Calculated properties

[rigid-ion Morse (force field)] SnSi2O6 in C2/c, +1% biaxial strain in the (100) plane: average volume per atom = 12.4 Å^3/atom
[GGA-PBEsol] TaWMo2P4 in Pmm2: average volume per atom = 14.5 Å^3/atom
[EAM (force field)] L10 NiFe, biaxial ε∥ = +0.75%, (001) plane: average volume per atom = 11.4 Å^3/atom [experimental value: unstrained NiFe (P4/mmm): volume = 11.49 Å³/atom (diffraction)]
[GGA-PBEsol] Zr3Ag3Hg2 in Pmm2: average volume per atom = 19.5 Å^3/atom
[r²SCAN] TaSiCSn in Pmm2: average volume per atom = 16.9 Å^3/atom
[GFN1-xTB (tight binding)] Al4PSbAs2 in I-4, +0.8% biaxial strain in the (001) plane: average volume per atom = 22.5 Å^3/atom
[GGA-PBEsol] ordered W0.25Mo0.75 in C2/m, biaxial ε∥ = -0.5%, (010) plane: average volume per atom = 15.4 Å^3/atom
[r²SCAN] Ba2RuNbO6 in P4/mmm, under 1.5 GPa (remark: doubtful): average volume per atom = 13.3 Å^3/atom
[optB86b-vdW] GaGe in F-43m: average volume per atom = 23.6 Å^3/atom
[PET-OMat-S (machine-learned potential)] Cd2AsBr in P-6m2: average volume per atom = 26.3 Å^3/atom
[LDA] TiMoN2 in P-3m1, biaxial ε∥ = +1%, (0001) plane: average volume per atom = 9.6 Å^3/atom
[GGA-PBE] ordered GaSb0.5As0.5 in Pmm2, biaxial ε∥ = +1%, (001) plane: average volume per atom = 27.1 Å^3/atom
[PET-OMAD-S (machine-learned potential)] CdSnO3 in C2/m, biaxial ε∥ = -1%, (001) plane: average volume per atom = 13.1 Å^3/atom
[GGA-PBE] SnS2 in I-42d, biaxial ε∥ = -1.2%, (001) plane: average volume per atom = 30.6 Å^3/atom
[GGA-PBE] Ga5Al2P2As5 in R3m, +3% uniaxial strain along [1-100]: average volume per atom = 23.2 Å^3/atom
[SevenNet-l3i5 (machine-learned potential)] Pb2AuTaO6 in Fm-3m: average volume per atom = 14.4 Å^3/atom